According to r2SCAN meta-GGA, HfZrC2 in No. 187 has an average volume per atom of 12.8 Å3/atom. According to DFT (PBEsol), Rh3PtCu4 in No. 10 has an average volume per atom of 12.8 Å3/atom. At the r2SCAN meta-GGA level, LiIn5S4Se4 in No. 111 shows an average volume per atom of 26.9 Å3/atom. According to MACE-MPA-0 (machine-learned potential), NaRuO3 in No. 166 has an average volume per atom of 13.7 Å3/atom. According to DFT (PBEsol), Ni2Co7 in No. 71 has an average volume per atom of 10.4 Å3/atom. According to DFT (PBEsol), Cu3Ge in No. 221 has an average volume per atom of 12.2 Å3/atom. According to PET-MAD-S 1.6 (machine-learned potential), Au3Cu in Pm-3m (+1% biaxial strain in the (111) plane) has an average volume per atom of 16.4 Å3/atom. Measurements on unstrained Au3Cu (Pm-3m) find a volume of 15.58 Å³/atom (diffraction). According to HSE06+D3, SrPdCl6 in No. 166 (remark: doubtful: it relaxed to a cell whose proportions differ from the given one's by over 8%) has an average volume per atom of 27.3 Å3/atom.